PET-OMAD-S (machine-learned potential) gives cubic Ca-Pd-Cu compound CaPdCu4 (space group No. 216) a longitudinal speed of sound in a polycrystal of 4.646 km/s, a transverse speed of sound in a polycrystal of 2.381 km/s and an elastic Debye temperature of 328.8 K.

LDA gives orthorhombic ZrGeO4 (space group No. 65) a volume of 11.0 Å³/atom. Experimentally, ZrGeO4 (I41/a) has a volume of 10.41 Å³/atom (diffraction).

r²SCAN+rVV10 gives orthorhombic Fe3Ru3Ti2HfGe3 (space group No. 44) a hole mass (harmonic mean over directions) of 0.233 m_e and an energy of mixing from TiRuFeGe and HfRuFeGe in the F-43m structure of 7.156 meV/atom.

M08-HX predicts that rhombohedral NaSr2O2Br (space group No. 166) has a calculated smallest direct gap of 5.345 eV.

HSEsol gives tetragonal Ta-Pt compound TaPt (space group No. 123) a calculated band gap of 0.00 eV. Experimentally, TaPt (phase not stated) has a band gap of 0 eV (a metal, no gap).

HSE06 gives hexagonal Zn2BeSTe2 (space group No. 186) a calculated band gap of 1.47 eV.

MACE-MPA-0 (machine-learned potential) predicts that tetragonal lanthanum iridium antimonide (LaIrSb) (space group No. 109) has an elastic constant C11 of 95.87 GPa, an elastic constant C12 of 50.23 GPa, an elastic constant C13 of 81.05 GPa, an elastic constant C33 of 150.3 GPa and an elastic constant C44 of -5.67 GPa.

SCAN gives hexagonal molybdenum ruthenium germanide (MoRuGe) (space group No. 187) a volume of 14.3 Å³/atom.

PET-OMat-S (machine-learned potential) predicts that trigonal indium gallium aluminum nitride (In2GaAl3N6) (space group No. 156) has a lowest optical phonon at the zone centre (negative if imaginary) of 60.65 cm⁻¹, a mean lattice thermal conductivity at 300 K of 59.95 W/(m K), a lattice thermal conductivity across the c axis at 300 K of 75.47 W/(m K), a lattice thermal conductivity along the c axis at 300 K of 28.89 W/(m K) and a mean lattice thermal conductivity at 300 K with a single isotope of each element of 62.51 W/(m K).

HSE06 gives tetragonal Ti-Au-Ni-Al compound Ti2AuNi3Al2 (space group No. 115) a calculated band gap of 0.00 eV.

r²SCAN+SOC gives Ti3Ru2Au (space group P4/mmm) a density of states within about 0.2 eV of the Fermi level of 0.712 states/eV per atom.

r2SCAN gives cubic La-Cu-In compound LaCu4In (space group No. 216) (+2% biaxial strain in the (001) plane, other dimensions held) (remark: doubtful: the gap is so narrow that the bands may be crossed or inverted) a calculated smallest direct gap of 0.587 eV.

r2SCAN gives Zn2Cd3SSe4 (space group Imm2) a static dielectric constant of 9.8.

Stillinger-Weber (force field) gives CdZnTe2 (space group Pmc21) a volume of 31.1 Å³/atom.

PBEsol gives rhombohedral Sr-Cu-Cd compound SrCu2Cd (space group No. 166) (remark: without LO-TO splitting) a highest zone-center phonon of 200 cm-1.

PBEsol+DMFT gives tetragonal Nb4Si3GeS4 (space group No. 121) a largest lasting moment of a d shell in the paramagnet of 0.097 μB, a largest instantaneous moment of a d shell of 1.689 μB and a mass enhancement of the quasiparticles of 1.088.